{"compound": "Ta₂IrCo₃Ni₂", "space_group": "#65", "method": "HSE06 hybrid DFT", "net magnetic moment [μB per atom]": 0.24}
{"compound": "Ni₅AuAgIn₅", "space_group": "#8", "method": "DFT (PBEsol)", "lattice constant a [Å]": 8.946, "lattice constant b [Å]": 5.329, "lattice constant c [Å]": 8.714, "density [g/cm³]": 9.372, "mean distance to the nearest neighbour [Å]": 2.583, "β of the conventional cell [°]": 90.25}
{"compound": "Ca4ZnCu5In2", "space_group": "Amm2", "system": "on the lattice of Ca4ZnCu5Al2", "method": "HISS", "density of states within about 0.4 eV of the Fermi level [states/eV per atom]": 0.323}
{"compound": "β-BBO", "system": "+2% uniaxial strain along [0001], other dimensions held", "method": "HSE06 hybrid DFT", "calculated smallest direct gap [eV]": 6.580}
{"compound": "Mo3Co2NiSi3", "space_group": "P3m1", "system": "+2% uniaxial strain along [1-100]", "method": "r2SCAN+rVV10", "volume [Å³ per atom]": 14.1}
{"compound": "higher manganese silicide Mn₄Si₇", "method": "LAK", "remark": "doubtful", "hole mass (harmonic mean over directions) [m_e]": 2.431}
{"compound": "CuInSn2O6", "space_group": "R3", "method": "OFR2", "remark": "doubtful: it includes the strain energy of another functional's geometry", "formation energy [eV per atom]": -1.45}
{"compound": "TiAl₂", "space_group": "#141", "system": "-0.8% biaxial strain in the (100) plane", "observed": "unstrained TiAl2 (Cmmm): volume 16.09 Å³/atom (diffraction)", "method": "EAM (force field)", "volume [Å³ per atom]": 16.5}
{"compound": "ordered Hf₀.₅Zr₀.₅TiCrRu", "space_group": "#115", "method": "PBEsol+DMFT", "largest lasting moment of a d shell in the paramagnet [μB]": 1.489, "largest instantaneous moment of a d shell [μB]": 2.418, "mass enhancement of the quasiparticles": 2.094}
{"compound": "Cu4ZnCdSn2S8", "space_group": "C2", "method": "HSE06 hybrid DFT", "shortest distance from Sn to its first shell of neighbours [Å]": 2.406, "longest distance from Sn to its first shell of neighbours [Å]": 2.435}
{"compound": "SO3", "space_group": "P21/c", "system": "+2% uniaxial strain along [001], other dimensions held", "method": "r2SCAN+D3(BJ)", "hole mass (harmonic mean over directions) [m_e]": 3.851, "energy relative to the unstrained cell [meV/atom]": -0.246, "uniaxial stress, positive in tension [GPa]": 0.454}
{"compound": "LiRa₂ReO₆", "space_group": "#225", "method": "revTPSS", "volume [Å³ per atom]": 14.1}
{"compound": "CaPbTi₂O₆", "space_group": "#99", "method": "DFT (PBEsol)", "bulk modulus [GPa]": 97}
{"compound": "TiW₄", "space_group": "#69", "method": "DFT (PBEsol)", "calculated band gap [eV]": 0.00}
{"compound": "ScSeF", "space_group": "P63mc", "method": "r2SCAN meta-GGA", "elastic Debye temperature [K]": 375.6}
{"compound": "InGa3Al2N6", "space_group": "C222", "system": "-2% biaxial strain in the (001) plane", "method": "DFT (PBEsol)", "lowest optical phonon at the zone centre (negative if imaginary) [cm⁻¹]": 146.6, "mean electronic relative permittivity": 5.735, "long-wavelength refractive index (mean over directions)": 2.395}
{"compound": "bismuth niobate (BiNbO₄)", "space_group": "#36", "system": "-2% uniaxial strain along [010]", "method": "LAK", "mean electron effective mass [electron masses]": 0.86}
{"compound": "Fe₄ZnGaN₂", "space_group": "#187", "method": "r2SCAN meta-GGA", "net magnetic moment [μB per atom]": 0.94}
{"compound": "Ta₄CoNi", "space_group": "#66", "method": "PET-OMat-S (machine-learned potential)", "shear modulus (Hill average) [GPa]": 72.06, "Young's modulus (Hill average) [GPa]": 193.9, "highest zone-centre vibration of the computed cell [cm⁻¹]": 318.9, "energy relative to the Cmme order [meV/atom]": -3.085, "Poisson's ratio (Hill average)": 0.345, "longitudinal speed of sound in a polycrystal [km/s]": 4.516}
{"compound": "Li₂CdSiSe₂Te₂", "space_group": "#42", "method": "DFT (PBEsol)", "remark": "doubtful", "hole mass (harmonic mean over directions) [m_e]": 0.667}
{"compound": "Mg₂HfBiO₆", "space_group": "#146", "system": "-2.4% biaxial strain in the (0001) plane", "method": "TASK", "density of states within about 0.2 eV of the Fermi level [states/eV per atom]": 0.479}
{"compound": "Sr2RuPbO6", "space_group": "P4/mmm", "method": "DFT-LDA", "remark": "doubtful: it includes the strain energy of another functional's geometry", "formation energy [eV per atom]": -1.94}
{"compound": "ordered Hf₁.₅Ti₂.₅Zn", "space_group": "#38", "method": "DFT (PBEsol)", "formation energy [eV per atom]": -0.06}
{"compound": "Ta8Co", "space_group": "I4/mmm", "method": "SevenNet-l3i5 (machine-learned potential)", "formation energy [eV per atom]": -0.02}